compound & space group & system & theory & remark & result & observed \\
\hline
ordered GaSe$_{0.5}$S$_{0.5}$ & No. 187 & - & PBE+D3(BJ) & - & mean distance to the nearest neighbour 2.406 Å; lattice constant a 3.681 Å; mean distance from the Ga site to its 4 nearest neighbours 2.418 Å & - \\
gold indium antimonide AuIn$_2$Sb$_2$ & No. 15 & - & PET-OMat-S (machine-learned potential) & - & bulk modulus 58 GPa & - \\
Hf2NbTa2C5 & Imm2 & - & PET-OMAD-S (machine-learned potential) & without LO-TO splitting & highest zone-center phonon 649 cm-1 & - \\
thallium niobium oxide TlNbO$_4$ & No. 65 & - & mBJ & - & electron effective mass 0.43 m_e & - \\
ordered Ag$_3$OCl$_{0.5}$I$_{0.5}$ & No. 123 & - & MACE-MPA-0 (machine-learned potential) & - & volume 19.1 Å³/atom & - \\
strontium magnesium selenide SrMgSe$_2$ & No. 166 & - & r2SCAN+D3(BJ) & - & calculated band gap 2.75 eV & - \\
vanadium tungsten germanide V$_2$WGe$_6$ & No. 21 & - & LDA & - & density of states within about 0.2 eV of the Fermi level 0.479 states/eV per atom & - \\
TiCrC2 & R-3m & +1% biaxial strain in the (0001) plane & GGA-PBEsol & - & volume 9.1 Å³/atom & - \\
CaF2-type nickel disilicide & - & - & SevenNet-0 (machine-learned potential) & - & formation energy -0.37 eV/atom & formation enthalpy -87.7 kJ/mol, or -0.303 eV/atom (thermochemical value of Oelsen and Samson-Himmelstjerna) \\
yttrium lead carbide Y$_3$PbC & No. 221 & - & GGA-PBE & - & volume 23.8 Å³/atom & - \\
zirconium vanadium bismuth antimonide ZrVBi$_3$Sb & No. 58 & - & GGA-PBE & - & volume 25.4 Å³/atom & - \\
NbMo$_3$C$_2$N$_2$ & No. 6 & - & r²SCAN & - & shortest distance from Nb to its first shell of neighbours 2.206 Å; longest distance from Nb to its first shell of neighbours 2.241 Å & - \\
SiC$_3$ & No. 115 & biaxially strained by +4.5% in the (001) plane & Tersoff (force field) & - & volume 9.4 Å³/atom & - \\
Nb2O5 & Cmmm & -1% uniaxial strain along [001] & r²SCAN & doubtful & electron effective mass 0.41 m_e & unstrained Nb2O5 (phase not stated): electron mass 3 m_e (density-of-states) \\
ordered HfSn$_{0.5}$Si$_{0.5}$O$_4$ & No. 35 & biaxially strained by +1.5% in the (010) plane & mBJ & - & hole mass (harmonic mean over directions) 2.381 m_e & - \\
AlBNP & No. 187 & uniaxial [11-20] strain of +3% & PBE+D3(BJ) & - & volume 14.3 Å³/atom & - \\